Simulation summary

We ran r2SCAN on Sr6La6RhPd24Zn8 in Pm-3m, cubic and found that its B_0 is 89 GPa. We ran r2SCAN on beta-MoGe2 and found that its B_0 is 177 GPa. When BeGa2SiN4 in Pc is calculated with r2SCAN, the B_0 is 215 GPa. We ran r2SCAN on Ca4Cu3Ga in Pm and found that its B_0 is 28 GPa. We ran r2SCAN+rVV10 on TcIn26P26Se in F-43m, cubic and found that its B_0 is 70 GPa. We ran r2SCAN+U on Cs4CoFe4AlGe6O24 in P-1, triclinic and found that its B_0 is 30 GPa. When NiAl3Si2O10 in Pnn2 is calculated with r2SCAN, the B_0 is 150 GPa. When α-Fe2O(PO4) is calculated with r2SCAN+U, the B_0 is 139 GPa. When MnCo10B3 in Fm-3m, cubic is calculated with r2SCAN, the B_0 is 206 GPa. We ran r2SCAN+U on ZnNiMnO4 in Imma, orthorhombic and found that its B_0 is 183 GPa. When SmYGe2 in Pmn2_1, orthorhombic is calculated with r2SCAN, the B_0 is 84 GPa. When Nb5Ge3 in P4mm, tetragonal is calculated with r2SCAN, the B_0 is 169 GPa. When Li3Fe4Ir8Si in Pm-3m, cubic is calculated with r2SCAN, the B_0 is 226 GPa. We ran r2SCAN on K2BiNbO6 in Pmc2_1, orthorhombic and found that its B_0 is 110 GPa. When NbPdTe5 in Pnma, orthorhombic is calculated with r2SCAN+rVV10, the B_0 is 36 GPa. When MgZn5Ti12O30 in P1, triclinic is calculated with r2SCAN, the B_0 is 180 GPa. We ran r2SCAN+rVV10 on Zn15GeTe16 in I-43m, cubic and found that its B_0 is 50 GPa. When LiTiIO6 in R-3, rhombohedral is calculated with r2SCAN+rVV10, the B_0 is 58 GPa. We ran r2SCAN+rVV10 on Zr4NbMo12SbO48 in P31m and found that its B_0 is 41 GPa. We ran r2SCAN+rVV10 on Ba2PdI2 in P-3m1 and found that its B_0 is 15 GPa. We ran r2SCAN on B2 YZn in Pm-3m and found that its B_0 is 66 GPa. In experiments on it, the bulk modulus is 64.2 GPa (single crystal, from single-crystal elastic constants). We ran r2SCAN+rVV10 on K2C2O4·H2O in C2/c and found that its B_0 is 30 GPa. We ran r2SCAN on Co8Ga7Ge5 in P3m1, trigonal and found that its B_0 is 140 GPa. We ran r2SCAN on La2WO6 in C2/c and found that its B_0 is 107 GPa.